DFT results

compound & space group & system & functional & remark & result & lab value \\
\hline
rock-salt PbTe & Fm-3m & - & PBE & - & mean atomic volume 35.2 A^3/atom & volume 29.18 Å³/atom (diffraction) \\
hexagonal Ag$_{3}$Rh & P$\bar{6}$m2 & - & r2SCAN & without LO-TO splitting & highest optical phonon frequency at Γ 191 cm-1 & - \\
trigonal Zr$_{2}$N$_{2}$S & P$\bar{3}$m1 & +1% biaxial strain in the (0001) plane & HSE06 & - & calculated electronic band gap 1.50 eV & Zr2N2S (P63/mmc): optical gap 2.9 eV (film, nanostructure, 99 nm, ellipsometry) \\
Sc2Ge & P63/mmc & - & r2SCAN & - & elastic stiffness c33 152.7 GPa; elastic stiffness c44 56.62 GPa; Poisson's ratio (Hill) 0.322; polycrystalline longitudinal sound velocity 5.356 km s⁻¹; polycrystalline transverse sound velocity 2.747 km s⁻¹; Debye temperature Θ$_{D}$ from the average sound velocity 340.1 K & - \\
trigonal WSiC$_{2}$ & P3m1 & - & PET-OMAD-S (machine-learned potential) & - & B$_{0}$ 226 GPa & - \\
AlB2-type niobium diboride & - & - & PET-OMAD-S (machine-learned potential) & - & elastic stiffness c44 219.6 GPa; Poisson's ratio (Hill) 0.207; polycrystalline longitudinal sound velocity 8.462 km s⁻¹; polycrystalline transverse sound velocity 5.145 km s⁻¹; Debye temperature Θ$_{D}$ from the average sound velocity 810.2 K & Debye temperature 606 K (calorimetric, low temperature, acoustic modes only convention, low-temperature heat capacity) \\
half-Heusler ZrPdSn & - & - & LDA & - & hole eff. mass (directional harmonic avg.) 0.576 m0 & - \\
trigonal ScInGaN$_{3}$ & P3m1 & - & PBEsol & - & average electron effective mass 0.37 m0 & - \\
trigonal TiWC & P3m1 & - & PBEsol & - & lowest zone-center optical phonon frequency (negative if imaginary) 186.2 cm-1 & - \\
tetragonal LuBi$_{2}$O$_{4}$Br & P4/mmm & - & LDA & - & mean atomic volume 16.1 A^3/atom & volume 16.82 Å³/atom (diffraction) \\
tetragonal TiSiC$_{2}$ & P$\bar{4}$m2 & - & LDA & doubtful: the gap is so narrow that the bands may be inverted & average electron effective mass 0.44 m0 & - \\
trigonal TiMoN & P3m1 & - & PET-OMat-S (machine-learned potential) & without LO-TO splitting & highest optical phonon frequency at Γ 577 cm-1 & - \\